DFT results

At the r2SCAN level, orthorhombic CdSSe2Zn2 in Imm2 shows an orientation-averaged phonon thermal conductivity at room temperature of 9.146 W m⁻¹ K⁻¹ and an average lattice thermal conductivity of the isotopically pure crystal at room temperature of 9.449 W m⁻¹ K⁻¹.
At the PET-OMAD-S (machine-learned potential) level, trigonal As2Mg2Sr in P-3m1 (+4.5% uniaxial deformation along [0001]) shows an orientation-averaged phonon thermal conductivity at room temperature of 4.824 W m⁻¹ K⁻¹, a lattice thermal conductivity perpendicular to the c axis at room temperature of 4.926 W m⁻¹ K⁻¹, a κL along the c axis at room temperature of 4.622 W m⁻¹ K⁻¹ and an average lattice thermal conductivity of the isotopically pure crystal at room temperature of 4.869 W m⁻¹ K⁻¹.
As measured, CdTe (F-43m) has a thermal conductivity of 0.06 W/(cm K), or 6 W/(m K) (298 K, approximate value) and a thermal conductivity of 5.714 W/(m K) (295 K, photopyroelectric). As measured, CdTe (sphalerite, F-43m) has a thermal conductivity of 5.85 W/(m K) (300 K). At the PET-MAD-S 1.6 (machine-learned potential) level, wurtzite CdTe in P63mc shows an orientation-averaged phonon thermal conductivity at room temperature of 4.798 W m⁻¹ K⁻¹, a lattice thermal conductivity perpendicular to the c axis at room temperature of 4.535 W m⁻¹ K⁻¹, a κL along the c axis at room temperature of 5.324 W m⁻¹ K⁻¹ and an average lattice thermal conductivity of the isotopically pure crystal at room temperature of 4.869 W m⁻¹ K⁻¹.
In experiments on Cd0.5Zn0.5Te (alloy, F-43m), the thermal conductivity is 2.473 W/(m K) (295 K, photopyroelectric diffusivity and effusivity). According to PET-MAD-S 1.6 (machine-learned potential), orthorhombic CdTe2Zn in Pmn21 has an orientation-averaged phonon thermal conductivity at room temperature of 4.893 W m⁻¹ K⁻¹ and an average lattice thermal conductivity of the isotopically pure crystal at room temperature of 4.991 W m⁻¹ K⁻¹.
At the PET-MAD-S 1.6 (machine-learned potential) level, tetragonal BMg3N3 in P4/mmm ((001) plane strained biaxially by -1%) shows an orientation-averaged phonon thermal conductivity at room temperature of 19.38 W m⁻¹ K⁻¹, a lattice thermal conductivity perpendicular to the c axis at room temperature of 22.61 W m⁻¹ K⁻¹, a κL along the c axis at room temperature of 12.92 W m⁻¹ K⁻¹ and an average lattice thermal conductivity of the isotopically pure crystal at room temperature of 20.23 W m⁻¹ K⁻¹.
At the r2SCAN level, tetragonal CdS2SeZn2 in I-4m2 (at a pressure of 2 GPa) shows an orientation-averaged phonon thermal conductivity at room temperature of 11.41 W m⁻¹ K⁻¹, a lattice thermal conductivity perpendicular to the c axis at room temperature of 12.83 W m⁻¹ K⁻¹ and an average lattice thermal conductivity of the isotopically pure crystal at room temperature of 11.92 W m⁻¹ K⁻¹.
In experiments on LiNbO3 (R3c), the thermal conductivity is 4.6 W/(m K), the thermal conductivity is 4.5 W/(m K) (single crystal, in the basal plane, 300 K) and the thermal conductivity is 4.4 W/(m K) (single crystal, along c, 300 K). At the PET-OMat-S (machine-learned potential) level, ferroelectric LiNbO3 in R3c shows an orientation-averaged phonon thermal conductivity at room temperature of 3.401 W m⁻¹ K⁻¹, a lattice thermal conductivity perpendicular to the c axis at room temperature of 3.150 W m⁻¹ K⁻¹, a κL along the c axis at room temperature of 3.904 W m⁻¹ K⁻¹ and an average lattice thermal conductivity of the isotopically pure crystal at room temperature of 3.405 W m⁻¹ K⁻¹.
According to PET-OMAD-S (machine-learned potential), trigonal As4Ga6PSb in P3m1 has an orientation-averaged phonon thermal conductivity at room temperature of 15.12 W m⁻¹ K⁻¹, a lattice thermal conductivity perpendicular to the c axis at room temperature of 17.65 W m⁻¹ K⁻¹, a κL along the c axis at room temperature of 10.07 W m⁻¹ K⁻¹ and an average lattice thermal conductivity of the isotopically pure crystal at room temperature of 15.37 W m⁻¹ K⁻¹.
According to PBEsol, Ga3Al2Sb5 in I-4m2 (remark: doubtful) has an orientation-averaged phonon thermal conductivity at room temperature of 28.34 W m⁻¹ K⁻¹.
According to r2SCAN, cubic HfLiPtTl in F-43m has an orientation-averaged phonon thermal conductivity at room temperature of 4.470 W m⁻¹ K⁻¹ and an average lattice thermal conductivity of the isotopically pure crystal at room temperature of 4.496 W m⁻¹ K⁻¹.
At the r2SCAN level, CsNaTe in P-6m2 shows an orientation-averaged phonon thermal conductivity at room temperature of 0.800 W m⁻¹ K⁻¹, a lattice thermal conductivity perpendicular to the c axis at room temperature of 0.849 W m⁻¹ K⁻¹, a κL along the c axis at room temperature of 0.703 W m⁻¹ K⁻¹ and an average lattice thermal conductivity of the isotopically pure crystal at room temperature of 0.803 W m⁻¹ K⁻¹.
According to PET-OMat-S (machine-learned potential), hexagonal Al2AuCuO4 in P-6m2 ((1,1) superlattice) has an orientation-averaged phonon thermal conductivity at room temperature of 25.89 W m⁻¹ K⁻¹, a lattice thermal conductivity perpendicular to the c axis at room temperature of 30.75 W m⁻¹ K⁻¹, a κL along the c axis at room temperature of 16.16 W m⁻¹ K⁻¹ and an average lattice thermal conductivity of the isotopically pure crystal at room temperature of 25.98 W m⁻¹ K⁻¹.
At the PET-OMAD-S (machine-learned potential) level, AlB2N3 in P63mc (at 12 GPa) shows an orientation-averaged phonon thermal conductivity at room temperature of 136.1 W m⁻¹ K⁻¹, a lattice thermal conductivity perpendicular to the c axis at room temperature of 162.2 W m⁻¹ K⁻¹, a κL along the c axis at room temperature of 84.02 W m⁻¹ K⁻¹ and an average lattice thermal conductivity of the isotopically pure crystal at room temperature of 146.2 W m⁻¹ K⁻¹.
According to PBEsol, orthorhombic CdMg3O4 in Imm2 (remark: doubtful: two programs disagree under PBEsol) has an orientation-averaged phonon thermal conductivity at room temperature of 10.29 W m⁻¹ K⁻¹ and an average lattice thermal conductivity of the isotopically pure crystal at room temperature of 10.51 W m⁻¹ K⁻¹.
At the r2SCAN level, cubic AsIn8P7 in F-43m (remark: doubtful) shows an orientation-averaged phonon thermal conductivity at room temperature of 40.28 W m⁻¹ K⁻¹ and an average lattice thermal conductivity of the isotopically pure crystal at room temperature of 40.49 W m⁻¹ K⁻¹.
Experiment gives Ga0.8In0.2Sb (alloy, F-43m) a thermal conductivity of 0.068 W/(cm K) (polycrystal, 300 K). At the PET-MAD-S 1.6+D3(BJ) (machine-learned potential) level, rhombohedral Ga4InSb5 in R3m shows an orientation-averaged phonon thermal conductivity at room temperature of 15.77 W m⁻¹ K⁻¹, a lattice thermal conductivity perpendicular to the c axis at room temperature of 17.72 W m⁻¹ K⁻¹, a κL along the c axis at room temperature of 11.87 W m⁻¹ K⁻¹ and an average lattice thermal conductivity of the isotopically pure crystal at room temperature of 15.96 W m⁻¹ K⁻¹.
According to PET-MAD-S 1.6+D3(BJ) (machine-learned potential), orthorhombic As3Ga2In in C222 has an orientation-averaged phonon thermal conductivity at room temperature of 17.07 W m⁻¹ K⁻¹ and an average lattice thermal conductivity of the isotopically pure crystal at room temperature of 17.17 W m⁻¹ K⁻¹.
At the r2SCAN level, cubic CaMg7Se8 in F-43m shows an orientation-averaged phonon thermal conductivity at room temperature of 7.643 W m⁻¹ K⁻¹ and an average lattice thermal conductivity of the isotopically pure crystal at room temperature of 8.003 W m⁻¹ K⁻¹.
At the PET-MAD-S 1.6 (machine-learned potential) level, ScAl3N4 in Amm2 (-1% biaxial strain in the (010) plane) shows an orientation-averaged phonon thermal conductivity at room temperature of 93.77 W m⁻¹ K⁻¹ and an average lattice thermal conductivity of the isotopically pure crystal at room temperature of 93.84 W m⁻¹ K⁻¹.
At the PET-OMat-S (machine-learned potential) level, tetragonal AlAsB2P2 in I-4m2 ((100) plane strained biaxially by +3%) shows an orientation-averaged phonon thermal conductivity at room temperature of 84.48 W m⁻¹ K⁻¹, a lattice thermal conductivity perpendicular to the c axis at room temperature of 100.7 W m⁻¹ K⁻¹ and an average lattice thermal conductivity of the isotopically pure crystal at room temperature of 86.06 W m⁻¹ K⁻¹.
At the PET-MAD-S 1.6+D3(BJ) (machine-learned potential) level, rhombohedral Mg3N2 in R-3c (+1% uniaxial deformation along [0001]) shows an orientation-averaged phonon thermal conductivity at room temperature of 16.38 W m⁻¹ K⁻¹, a lattice thermal conductivity perpendicular to the c axis at room temperature of 15.59 W m⁻¹ K⁻¹, a κL along the c axis at room temperature of 17.95 W m⁻¹ K⁻¹ and an average lattice thermal conductivity of the isotopically pure crystal at room temperature of 17.06 W m⁻¹ K⁻¹.
At the PET-MAD-S 1.6+D3(BJ) (machine-learned potential) level, rhombohedral Al2PSb in R3m (at a pressure of 2 GPa) shows an orientation-averaged phonon thermal conductivity at room temperature of 34.14 W m⁻¹ K⁻¹, a lattice thermal conductivity perpendicular to the c axis at room temperature of 36.55 W m⁻¹ K⁻¹, a κL along the c axis at room temperature of 29.34 W m⁻¹ K⁻¹ and an average lattice thermal conductivity of the isotopically pure crystal at room temperature of 34.71 W m⁻¹ K⁻¹.
According to PBEsol, rock-salt MgSe has an orientation-averaged phonon thermal conductivity at room temperature of 11.98 W m⁻¹ K⁻¹ and an average lattice thermal conductivity of the isotopically pure crystal at room temperature of 12.34 W m⁻¹ K⁻¹.
According to PET-OMat-S (machine-learned potential), monoclinic Al3GaN4 in C2/m (at a pressure of 12 GPa) has an orientation-averaged phonon thermal conductivity at room temperature of 28.36 W m⁻¹ K⁻¹ and an average lattice thermal conductivity of the isotopically pure crystal at room temperature of 28.59 W m⁻¹ K⁻¹.